* Hf2Ag (#65): DFT (PBE) cell volume per atom 20.5 Å3/atom
* h-BN (P63/mmc), -1.2% biaxial strain in the (0001) plane: DFT (LDA) cell volume per atom 8.2 Å3/atom; vs observed: unstrained BN (P63/mmc): volume = 9.04 Å³/atom (diffraction)
* ZrAs (Fm-3m): DFT (PBEsol) cell volume per atom 19.7 Å3/atom; vs observed: ZrAs (P63/mmc): volume = 20.16 Å³/atom (diffraction)
* NaLiTaNbO6 (#146): revPBE cell volume per atom 12.2 Å3/atom
* GeBi2Te4 (I-4m2): DFT (PBEsol) cell volume per atom 32.2 Å3/atom; vs observed: GeBi2Te4 (R-3m): volume = 29.61 Å³/atom (diffraction)
* Ca2Mg2OF6 (#59), (001) biaxial strain, ε = -1%: MACE-MPA-0 (machine-learned potential) cell volume per atom 12.8 Å3/atom
* rock salt sodium bromide, (001) biaxial strain, ε = +3%: PET-OMat-S (machine-learned potential) cell volume per atom 28.8 Å3/atom; vs observed: unstrained NaBr (Fm-3m): volume = 26.65 Å³/atom (305 K, diffraction)
* arsenic triselenide (As2Se3) (#12): PBE+D3(BJ) cell volume per atom 22.9 Å3/atom; vs observed: volume = 23.13 Å³/atom (diffraction)